DFT results

Formula  Space group  Case  Method  Cell volume per atom [Å3/atom]  experimental value
Pb4CdSnS6  P-3m1  -  DFT-PBEsol  24.3  -
monoclinic Hg5Ir2  C2/m, no. 12  -  PET-OMAD-S (machine-learned potential)  21.8  -
tetragonal BNi2  I4/mcm, no. 140  at 6 GPa  DFT-HSE06  8.3  BNi2 (I4/mcm) at ambient pressure: volume = 8.82 Å³/atom (diffraction)
tetragonal BeHgS4Zn2  I-42m, no. 121  -  PET-OMat-S (machine-learned potential)  19.9  -
TiNbAs  P4/nmm  -  DFT-PBEsol  16.4  -
Sn2Sb2Te3Se2  Cm  -  BEEF-vdW  33.8  -
tetragonal AuGe3Sr  I4mm, no. 107  -  WC  21.4  -
monoclinic Cd2MgSe4Zn  Cm, no. 8  -  DFT (LDA)  25.7  -